Computed values

GW (G₀W₀@r²SCAN) run on P [Amm2], neutral P vacancy (site 4 of 4), 24-atom cell finished: calculated widest gap near the Fermi level = 0.752 eV, calculated gap between filled and empty levels = 0.531 eV [measured: undoped P (orthorhombic layered black phosphorus, Cmce): band gap 0.3 eV (electrical measurements)]
r2SCAN meta-GGA run on Ag2O3 (silver(III) oxide) [Fdd2, no. 43], In-on-Ag substitution, site fraction 1/12 finished: substitution energy = -3.9 eV
HSE03 run on (001)-oriented NaCl-type cerium monoxide surface, film 7.4 angstroms in thickness finished: calculated band gap = 0.0 eV
DFT-LDA run on WMo8 [I4/mmm], neutral Mo vacancy (next to 6 Mo and 2 W), 27-atom cell (remark: doubtful) finished: density of states within about 0.4 eV of the Fermi level = 0.696 states/eV per atom
HSE06 hybrid DFT run on tetragonal copper cadmium germanium selenide, Sb-on-Cd substitution, site fraction 1/5 finished: calculated widest gap near the Fermi level = 0.581 eV, calculated gap between filled and empty levels = 0.545 eV, net spin moment of the cell = 1 μB, largest spin moment on one atom = 0.357 μB [measured: undoped Cu2CdGeSe4 (I-42m): band gap 1.29 eV (300 K)]
HSE06 hybrid DFT run on Sc2MnS4 [C2/m], Au substituting for Mn, 1 in 4 finished: calculated widest gap near the Fermi level = 1.193 eV, calculated gap between filled and empty levels = 0.572 eV, net spin moment of the cell = 4 μB, largest spin moment on one atom = 4.529 μB
GGA-PBEsol run on La-Co-Ir-Rh compound La2CoIr5Rh4 [Immm, no. 71] finished: mean distance from Co to its 8 nearest neighbours = 2.545 Å
TASK run on rhodium gallium selenide RhGaSe3 [P2_1/m, no. 11], ultrathin sheet, 2-layer slab finished: calculated band gap = 1.2 eV
HSE06 hybrid DFT run on Mg-Gd-Ni compound Mg3Gd2Ni2 [Cmmm, no. 65], (110) face, film 7.6 angstroms in thickness (remark: doubtful: it includes the strain energy of another functional's geometry) finished: surface energy = 1.1 J/m²
HSE06 hybrid DFT run on Sr-Au-In compound SrAu2In [P6_3/mmc, no. 194], (10-10) face, film 4.1 angstroms in thickness (remark: doubtful: it includes the strain energy of another functional's geometry) finished: surface energy = 0.9 J/m²
r²SCAN+D3(BJ)-ATM run on W2C [P-31m] finished: density of states within about 0.4 eV of the Fermi level = 0.525 states/eV per atom
BEEF-vdW run on vanadium zinc silicide V9Zn2Si16 [P1, no. 1], large pair separation finished: density of states within about 0.4 eV of the Fermi level = 0.466 states/eV per atom